## ThZnPN (R-3m)
r²SCAN results
energy above hull (E_hull): 0.0 meV atom⁻¹
cohesive energy: 5.25 eV/atom
calculated density: 7.80 g/cm³
spin-orbit-corrected formation energy per atom: -1.354 eV/atom

## ScSiTe3 (P-31m)
r²SCAN+rVV10 results
energy separation between the two highest valence bands: 0.00 eV

## AgCoSe4 (P2/m)
r²SCAN results
unscreened Drude plasma frequency ħω_p: 1.53 eV
lowest principal unscreened plasma frequency: 0.74 eV
lowest plasmon excitation energy: 19.58 eV
interband threshold energy Eib: 0.36 eV
−Re(ε)/Im(ε) at a wavelength of 633 nm: 0.02
total solar absorptance of an opaque surface: 50 %

## Rb3BaMg2Cl9 (P-3m1)
r²SCAN+rVV10 results
energy separation between the two highest valence bands: 0.00 eV

## Sc5ZrIn4 (P4/mmm)
r²SCAN results
unscreened Drude plasma frequency ħω_p: 3.23 eV
lowest principal unscreened plasma frequency: 1.66 eV
lowest plasmon excitation energy: 13.27 eV
total solar absorptance of an opaque surface: 45 %
luminous transmittance T_lum for a 10 nm thin film: 27 %
hyperbolic bandwidth: 0.00 eV

## Y2InBi (Cmcm)
r²SCAN+rVV10 results
L*: 72
redness (a*): -2
b* value: 4
chroma C*: 4

## CuV4O11 (Cm)
r²SCAN results
calculated density: 4.01 g/cm³

## β-VO(SO4) (Pnma)
r²SCAN+U results
magnetic moment per atom: 0.00 μ_B/atom

## Hf8C3N3S2 (P-3m1)
r²SCAN results
L*: 81
redness (a*): -3
b* value: 12
chroma C*: 12

## Ti2TaW (Imma)
r²SCAN results
optical reflectivity R at 450 nm: 48 %
optical reflectivity R at 550 nm: 49 %
optical reflectivity R at 633 nm: 53 %
optical reflectivity R at 650 nm: 55 %

## Ba3Sr12In (P4/mmm)
r²SCAN results
enthalpy of formation: -0.05 eV/atom

## CuZnF6 (R-3)
r²SCAN results
N_3d(EF) of Cu in states/(eV·Cu atom): 0.43
N_3d(EF) of Zn in states/(eV·Zn atom): 0.23
N_2p(EF) of F in states/(eV·F atom): 0.22

## CsCuCrTe2Se (P21/m)
r²SCAN+rVV10 results
plasma energy: 2.09 eV
root-mean-square Fermi velocity: 4.20 ×10⁵ m/s
figure of merit ρ0λ: 51.9 ×10⁻¹⁶ Ω m²
ωp,min: 0.18 eV
max. plasma freq.: 3.09 eV
best-axis ρλ: 24.9 ×10⁻¹⁶ Ω m²

## MgAl2S4 (Fd-3m)
HSE06 results
calculated minimum direct band gap: 3.53 eV
calculated band gap including spin-orbit coupling: 3.48 eV
expt.: MgAl2S4 (Pnma): band gap 4.14 eV (single crystal, 300 K, optical energy gap), optical gap 4.33 eV (at 13 K, by optical absorption, on a single crystal)

## ErAg2In (Fm-3m)
r²SCAN results
optical absorption per unit volume of a small spherical particle in water between 400 and 700 nm: 18 μm²/μm³
optical absorption per unit volume of a small spherical particle in water between 700 and 1350 nm: 6.0 μm²/μm³

## Sr2Pb3SnSe6 (C2/m)
r²SCAN+rVV10 results
mean atomic volume: 29.2 Å^3/atom

## CsPd2Cl8 (P2/m)
r²SCAN+rVV10 results
λ at the reflectance dip: 410 nm
reflectance at the dip: 21 %

## MnV2Te6 (C2/m)
r²SCAN+rVV10 results
enthalpy of formation: -0.45 eV/atom

## VWMo (C2/m)
r²SCAN results
hyperbolic bandwidth: 0.00 eV
average interband dielectric loss factor ε″ over the 800–2500 nm band: 41

## Cr3C (Pnma)
r²SCAN results
elastic shear modulus: 149 GPa
Young's modulus of elasticity: 356 GPa
negative ratio of transverse to axial strain: 0.19
calculated density: 7.16 g/cm³
bulk modulus: 184 GPa
universal elastic anisotropy index: 0.58

## YNi5Sb3 (Cmcm)
r²SCAN results
plasma energy: 3.29 eV
root-mean-square Fermi velocity: 3.49 ×10⁵ m/s
figure of merit ρ0λ: 17.3 ×10⁻¹⁶ Ω m²
ωp,min: 2.22 eV
max. plasma freq.: 4.15 eV
best-axis ρλ: 10.7 ×10⁻¹⁶ Ω m²

## Tl4Y3NpS8 (R-3m)
r²SCAN+rVV10 results
energy separation to the next valence band of the same spin: 0.05 eV

## ZrPtCu (I4mm)
r²SCAN results
distance between the nearest zirconium and copper atoms: 2.73 Å
distance between the nearest platinum and copper atoms: 2.78 Å

## Mg3IrH5 (C2)
r²SCAN shifted to the HSE06 gap results
refractive index n (λ → ∞): 2.68
high-frequency dielectric constant: 7.17
real part of the complex refractive index at 589 nm: 3.14
long-wavelength refractive-index anisotropy: 0.624
birefringence at 589 nm: 1.142
photon energy at which the direct absorption coefficient reaches 1 μm⁻¹: 1.80 eV

## Ba3GdScS6 (R-3c)
r²SCAN+rVV10 results
magnetic moment per atom: 0.64 μ_B/atom

## Sc2Pd4Al3 (Cmce)
r²SCAN results
DOS at the Fermi level: 0.50 per eV per atom

## TiMnRu2 (Fm-3m)
r²SCAN results
unscreened Drude plasma frequency ħω_p: 3.65 eV
lowest plasmon excitation energy: 10.22 eV
total solar absorptance of an opaque surface: 38 %
luminous transmittance T_lum for a 10 nm thin film: 14 %
average interband dielectric loss factor ε″ over the 800–2500 nm band: 54

## Ca12Cu6Al (Im-3)
r²SCAN results
N_3d(EF) of Ca in states/(eV·Ca atom): 0.60
N_3d(EF) of Cu in states/(eV·Cu atom): 0.049
N_3p(EF) of Al in states/(eV·Al atom): 1.21

## K2AgCl4 (P4/mmm)
r²SCAN+rVV10 results
mh (∥ ab): 2.9 m₀

## LaRuSb2 (P4/nmm)
r²SCAN+rVV10 results
unscreened Drude plasma frequency ħω_p: 3.93 eV
lowest principal unscreened plasma frequency: 2.17 eV
lowest plasmon excitation energy: 15.46 eV
−Re(ε)/Im(ε) at a wavelength of 633 nm: 0.36
total solar absorptance of an opaque surface: 44 %
luminous transmittance T_lum for a 10 nm thin film: 36 %

## Sc6SbO12 (R-3)
r²SCAN results
scandium electric field gradient (Vzz): -3.47 ×10²¹ V/m²
asymmetry parameter of the electric field gradient at Sc: 0.91
magnitude of the Sc quadrupole coupling constant: 18.5 MHz
highest Sc NQR frequency: 3.60 MHz
antimony electric field gradient (Vzz): 5.86 ×10²¹ V/m²
asymmetry parameter of the electric field gradient at Sb: 0.00

## MgNiTi2O6 (R3)
r²SCAN+U results
electron effective mass m*: 9.10 m₀